Calculations on the 211 MAX phase Nb₂AlC (101̄0) surface (5.4 Å thick) with r²SCAN (remark: doubtful: it includes the strain energy of another functional's geometry) yield a surface formation energy of 2.72 J m-2.
Calculations on A15 Nb₃Ge in Pm3̄n, no. 223 with r2SCAN+rVV10 (remark: doubtful) yield a N(E) within ~0.4 eV of EF of 0.964 states/eV per atom.
With MACE-MPA-0 (machine-learned potential), we obtain for tetragonal MgZnO₂ in P4/mmm, no. 123 a frequency of the highest optical mode at Γ in the computed cell of 460.5 cm-1 and an E_mix (ref. ZnO and MgO, both Fm3̄m) of -9.110 meV per atom.
Calculations on hexagonal InS in P6̄m2, no. 187 with rev-vdW-DF2 yield a V/N of 26.6 Å³ per atom. Measurements on InS (Pnnm) find a volume of 23.29 Å³/atom (diffraction).